First-principles data

At the HSE06 level, LiLuNiSi (F-43m) shows an electron band mass of 0.47 m_0.
According to rev-vdW-DF2, ZrTiSe2S2 (P2/m) (-0.75% biaxial strain in the (100) plane) has a volume of 22 Å3/atom.
At the HSE06 level, MnUBa2O6 (Fm-3m) shows a magnetic moment per atom of 0.5 μB/atom.
According to vdW-DF2, MoMnFeZn (F-43m) has a density of states within about 0.2 eV of the Fermi energy of 1.029 states/eV per atom, a Fermi-surface average of v_F of 1.924 10⁵ m/s, a spin polarization ratio near the Fermi energy of -65.18 %, a largest atomic spin magnetic moment of 0.594 Bohr magnetons, a MCA energy (positive for easy-axis anisotropy) of 0.000 meV atom⁻¹ and a magnetocrystalline anisotropy constant K (K > 0 for an easy axis) of 0.000 MJ/m³.
At the PET-OMAD-S (machine-learned potential) level, K2CdSnCl6 (R3) shows a K_0 of 27 GPa.
According to GGA-PBEsol, NiRuTiHf (P4mm) has a volume of 15 Å3/atom.
At the GGA-PBEsol level, Ga6YAs7 (R3m) shows a formation energy from the elements of -0.4 eV per atom.
At the GAM level, HgPb4Se5 (I4/mmm) shows a volume of 32 Å3/atom.
According to MACE-MPA-0 (machine-learned potential), Sn2CaSrO6 (P4/mmm) has a wavenumber of the lowest-lying optical phonon at the Brillouin zone centre (negative if imaginary) of -127.7 cm^-1.
At the HSE06 level, CdPb4Se5 (I4/mmm) shows a calculated band gap of 0.8 eV.
At the PBEsol+DMFT level, CuAs2O6 (P-1) shows a calculated band gap of 3.5 eV.
According to DSH, In3RbI4 (Cmmm) has a calculated band gap of 2.6 eV.
According to rev-vdW-DF2, 1T-tantalum ditelluride (P-3m1) has a volume of 27 Å3/atom. In the lab, TaTe2 (C2/m) shows a volume of 26.32 Å³/atom (diffraction).
At the LDA level, MoSnSe4 (Cm) (at a pressure of 4 GPa) shows a volume of 20 Å3/atom.
According to GGA-PBEsol, Nb2ZrPb3O9 (Cm) has a formation energy from the elements of -2.2 eV per atom.
According to r²SCAN, Al2LuLaO6 (P4/mmm) has a formation energy from the elements of -3.6 eV per atom.
At the SevenNet-0 (machine-learned potential) level, Ga4Al2PSb5 (P3m1) shows a volume of 28 Å3/atom.
At the r2SCAN+rVV10 level, FeGe2F6 (P-1) ((001) plane strained biaxially by -3%) shows a largest atomic spin magnetic moment of 3.709 Bohr magnetons.
At the GGA-PBEsol level, ZnPt3Sc4 (P4/mmm) ((001) plane strained biaxially by -0.8%) (remark: doubtful) shows an E_strain of 1.395 meV atom⁻¹.
According to WC, AlKSe2 (I-42d) (at a pressure of 6 GPa) has a volume of 24 Å3/atom.
At the r2SCAN+SOC level, Pb2KRbSb2 (P3m1) shows a calculated band gap of 0.2 eV.
At the r2SCAN+rVV10 level, Ni2PtRuGe2 (P4mm) shows a magnetic moment per atom of 0.2 μB/atom.
At the vdW-DF-C09 level, CdSr2O3 (I4/mmm) shows a K_0 of 108 GPa.
At the HSE06 level, Pt2SnNbS8 (C2/m) shows a density of states within about 0.4 eV of the Fermi energy of 0.157 states/eV per atom.